Simulation summary

Q: What does DFT-r2SCAN give for VWSiC3 (P3m1, #156)?
A: The cell volume per atom is 11.5 Å³ per atom.

Q: What does DFT-PBEsol give for Nb4InSnC2 (P-6m2)?
A: The cell volume per atom is 15.5 Å³ per atom.

Q: What does PET-OMAD-S (machine-learned potential) give for AgNi8In3 (R3m) (at 10 GPa)?
A: The cell volume per atom is 12.4 Å³ per atom.

Task: estimate the rev-vdW-DF2 result for beta-InSe.
Answer: cell volume per atom 30.1 Å³ per atom

Task: estimate the PET-OMat-S (machine-learned potential) result for Ti2Ru4Ni2Al3Si (I4mm) (-1% biaxial strain in the (001) plane).
Answer: cell volume per atom 13.2 Å³ per atom

Task: estimate the DFT-PBEsol result for BeCuGaSe3 (Cc) (remark: doubtful: it relaxed to a cell whose proportions differ from the given one's by over 8%).
Answer: cell volume per atom 20.0 Å³ per atom

Q: What does DFT-PBEsol give for UWN4 (P4/mmm) (+0.5% biaxial strain in the (001) plane)?
A: The cell volume per atom is 10.8 Å³ per atom.

Experiment gives S (Pnnm) at ambient pressure a volume of 26.05 Å³/atom (diffraction).
Q: What does rev-vdW-DF2 give for cyclododecasulfur (S) (at 6 GPa)?
A: The cell volume per atom is 19.7 Å³ per atom.

Task: estimate the PET-MAD-S 1.6+D3(BJ) (machine-learned potential) result for ordered Mg2Zn0.5Hg0.5As2 (P3m1, #156) (-1.5% uniaxial strain along [0001]).
Answer: cell volume per atom 20.3 Å³ per atom

As measured, C3H6Cl6Si3 (P-1) has a volume of 17.37 Å³/atom (293 K, diffraction).
Q: What does HSE06+D3(BJ) give for C3H6Cl6Si3 (P-1, #2)?
A: The cell volume per atom is 16.7 Å³ per atom.

Q: What does MACE-MPA-0 (machine-learned potential) give for ordered In0.8Ga0.2Sb0.4As0.6 (Cm, #8) (-1% biaxial strain in the (100) plane)?
A: The cell volume per atom is 30.6 Å³ per atom.

Experimentally, unstrained Li2O (Fm-3m) has a volume of 8.26 Å³/atom (diffraction).
Task: estimate the DFT-r2SCAN result for anticotunnite Li2O (-1.5% biaxial strain in the (100) plane).
Answer: cell volume per atom 7.4 Å³ per atom